Computed values

revPBE run on fluorite titanium dioxide (remark: doubtful: it includes the strain energy of another functional's geometry) finished: formation energy per atom = -2.55 eV/atom [lab value: TiO2 (phase not stated): formation enthalpy -909 kJ/mol (298 K)]
SCAN run on ordered W₀.₈Mo₀.₂ [R3̄m] finished: formation energy per atom = 0.00 eV/atom
PET-OMat-S (machine-learned potential) run on bismuth selenide Bi₂Se [P3̄m1] (remark: doubtful: it includes the strain energy of another functional's geometry) finished: formation energy per atom = -0.15 eV/atom
PET-OMat-S (machine-learned potential) run on ZnGePAs [R3m] finished: formation energy per atom = -0.08 eV/atom
WC run on molybdenum phosphide [P6₃/mmc], P63/mmc before relaxation finished: formation energy per atom = -0.71 eV/atom
DFT (PBE) run on O6 Si1 Zn2 Zr1 [R3] (remark: doubtful: it includes the strain energy of another functional's geometry) finished: formation energy per atom = -2.27 eV/atom
SevenNet-l3i5 (machine-learned potential) run on L12 Pt₃Sn finished: formation energy per atom = -0.40 eV/atom [lab value: formation enthalpy -0.52 eV per atom (give or take 0.022, at 298 K, by direct calorimetry)]
PET-MAD-S 1.6 (machine-learned potential) run on Zn2SSe [P3m1] finished: formation energy per atom = -0.93 eV/atom